DFT results

In the lab, CoFe0.5Al0.5 (Pm-3m) shows an ordered moment of 2.68 μB (film, 10 nm, for Fe, 300 K, XMCD sum rules). Calculations on Co2FeAl [Fm-3m] with DFT-PBEsol yield a DOS within ~0.4 eV of E$_{F}$ of 0.465 states/eV per atom, a spin polarisation in the vicinity of the Fermi level of -8.99 % and a largest atomic spin magnetic moment of 2.693 μ_B.
Calculations on Al-site Sn (next to 10 Al and 3 Co) in Co$_{2}$Al$_{5}$ [P6$_{3}$/mmc, hexagonal] (1 out of 20) with DFT-HSE06 yield a DOS within ~0.4 eV of E$_{F}$ of 0.190 states/eV per atom.
With DFT-r2SCAN, we obtain for neutral Hf on the Sn site in HfZrSn [Pnma, orthorhombic] (24 atoms per supercell) a DOS within ~0.4 eV of E$_{F}$ of 0.766 states/eV per atom.
With DFT-HSE06, we obtain for Se-site P in Pd$_{8}$Zn$_{2}$Se [P4/mmm, tetragonal] (1 out of 4) a DOS within ~0.4 eV of E$_{F}$ of 0.414 states/eV per atom.
Calculations on As substituting for Si in ZrCoSi [P4/nmm] (1 in 8) with SG4 yield a DOS within ~0.4 eV of E$_{F}$ of 0.711 states/eV per atom.
With DFT-HSE06, we obtain for Ti$_{5}$NiSb$_{3}$ [P6$_{3}$/mcm, hexagonal] a DOS within ~0.4 eV of E$_{F}$ of 0.452 states/eV per atom.
Calculations on a neutral La vacancy in La2Pd4NiSb3 [P-4m2] (30-atom cell) with r2SCAN-L yield a DOS within ~0.4 eV of E$_{F}$ of 0.785 states/eV per atom.
Calculations on Ti$_{2}$TaSb [P4$_{2}$/mmc, tetragonal] with DFT-r2SCAN yield a DOS within ~0.4 eV of E$_{F}$ of 1.214 states/eV per atom.
With DFT-PBEsol, we obtain for W5Mo7 [P2/m] a DOS within ~0.4 eV of E$_{F}$ of 0.579 states/eV per atom.
With r2SCAN+rVV10, we obtain for Te-site Bi in Pt$_{2}$Se$_{3}$Te [P2/m, monoclinic] (1 out of 4) a DOS within ~0.4 eV of E$_{F}$ of 0.238 states/eV per atom.
With r2SCAN+SOC, we obtain for Pd-site Zn (next to 10 Pd and 2 V) in VPd$_{8}$ [I4/mmm, tetragonal] (1 out of 24) a DOS within ~0.4 eV of E$_{F}$ of 0.881 states/eV per atom.
With DFT (LDA), we obtain for ZrMoN$_{2}$ [Pnma, orthorhombic] a DOS within ~0.4 eV of E$_{F}$ of 0.321 states/eV per atom.
Calculations on a neutral Ti-on-Al antisite (site 1 of 3) in TiRu6Al5 [I4/mmm] (24-atom cell) with SOGGA11 yield a DOS within ~0.4 eV of E$_{F}$ of 0.665 states/eV per atom.
Calculations on MnNiN$_{2}$ [I$\bar{4}$2d, tetragonal] with DFT-r2SCAN yield a DOS within ~0.4 eV of E$_{F}$ of 0.686 states/eV per atom.
Calculations on Sc$_{3}$RuGa$_{2}$Al$_{2}$Zn [Amm2, orthorhombic] with DFT-r2SCAN yield a DOS within ~0.4 eV of E$_{F}$ of 0.629 states/eV per atom, a shear modulus (VRH average) of 55.81 GPa, a polycrystalline Young's modulus (Hill) of 141.7 GPa, an E$_{mix}$ (ref. Sc$_{3}$RuGa$_{2}$Al$_{3}$ and Sc$_{3}$RuGa$_{2}$Zn$_{3}$, both P$\bar{6}$2m) of 0.496 meV atom⁻¹, a Poisson's ratio (Hill) of 0.269 and a polycrystalline longitudinal sound velocity of 5.819 km/s.
With rVV10, we obtain for Pt$_{5}$Se$_{9}$Te [P3m1, trigonal] a DOS within ~0.4 eV of E$_{F}$ of 0.316 states/eV per atom.
Calculations on CoPd$_{5}$ [R32, rhombohedral] with DFT-HSE06 yield a DOS within ~0.4 eV of E$_{F}$ of 0.641 states/eV per atom, a spin polarisation in the vicinity of the Fermi level of -49.00 % and a largest atomic spin magnetic moment of 2.636 μ_B.
Calculations on NaPt$_{3}$O$_{4}$ [Pm$\bar{3}$n, cubic] with BEEF-vdW yield a DOS within ~0.4 eV of E$_{F}$ of 0.297 states/eV per atom.
With DFT-PBEsol, we obtain for Al-site Pb in FePd$_{6}$Al [P4/mmm, tetragonal] (1 out of 4) a DOS within ~0.4 eV of E$_{F}$ of 0.805 states/eV per atom, a spin polarisation in the vicinity of the Fermi level of -14.70 %, a total magnetization of the cell of 17 μ_B and a largest atomic spin magnetic moment of 3.308 μ_B.
With DFT-HSE06, we obtain for Cu-site Li in Sc$_{3}$Cu$_{4}$Ge$_{4}$ [Immm, orthorhombic] (25% Li-doped) a DOS within ~0.4 eV of E$_{F}$ of 0.187 states/eV per atom.
With r2SCAN+SOC, we obtain for N substituting for C in V4ZnGeC2 [P-6m2] (1 in 8) a DOS within ~0.4 eV of E$_{F}$ of 0.637 states/eV per atom.
Calculations on As-site Bi (3-fold site) in Ca$_{3}$Cu$_{2}$Mn$_{2}$As$_{4}$ [P$\bar{3}$m1, trigonal] (1 out of 12) with DFT-r2SCAN yield a DOS within ~0.4 eV of E$_{F}$ of 0.173 states/eV per atom, a total magnetization of the cell of 0.026 μ_B and a largest atomic spin magnetic moment of 4.181 μ_B.
Calculations on Sc2In4Te5S3 [Pm] with GAM yield a DOS within ~0.4 eV of E$_{F}$ of 0.339 states/eV per atom.
Calculations on SrCuGa$_{2}$Al [I$\bar{4}$m2, tetragonal] with vdW-DF3-opt2 yield a DOS within ~0.4 eV of E$_{F}$ of 0.373 states/eV per atom.
With DFT-r2SCAN, we obtain for a neutral P interstitial in Y4ScP5 [I4/m] (30-atom cell) a DOS within ~0.4 eV of E$_{F}$ of 0.156 states/eV per atom.
With BLYP, we obtain for Cu-site Pb in CuInGe$_{2}$O$_{6}$ [R3, rhombohedral] (1 out of 4) a DOS within ~0.4 eV of E$_{F}$ of 0.126 states/eV per atom.
With DFT-r2SCAN, we obtain for a neutral Zr vacancy (site 4 of 4) in ScZr4Ni5Sn5 [R3m] (45-atom cell) a DOS within ~0.4 eV of E$_{F}$ of 0.553 states/eV per atom.
Calculations on neutral Se on the Sn site (site 1 of 2) in TaSn$_{3}$Se$_{8}$ [P$\bar{3}$m1, trigonal] (36 atoms per supercell) with r2SCAN+D3(BJ) yield a DOS within ~0.4 eV of E$_{F}$ of 0.207 states/eV per atom.
With DFT-r2SCAN, we obtain for neutral Sc on the Zr site in ScZr$_{4}$ [C2/m, monoclinic] (30 atoms per supercell) a DOS within ~0.4 eV of E$_{F}$ of 1.377 states/eV per atom.
With r2SCAN+rVV10, we obtain for Pt-site Co (next to 1 Mn and 11 Pt) in MnPt$_{8}$ [I4/mmm, tetragonal] (1 out of 24) a DOS within ~0.4 eV of E$_{F}$ of 0.956 states/eV per atom, a spin polarisation in the vicinity of the Fermi level of 13.86 % and a largest atomic spin magnetic moment of 4.098 μ_B.
Calculations on Mg$_{5}$AuZn$_{2}$ [I4/mcm, tetragonal] with DFT-r2SCAN yield a DOS within ~0.4 eV of E$_{F}$ of 0.282 states/eV per atom.
Calculations on Hg substituting for Zn (9-fold site) in Y3Zn4Al7 [C2/m] (1 in 12) with BEEF-vdW yield a DOS within ~0.4 eV of E$_{F}$ of 0.368 states/eV per atom.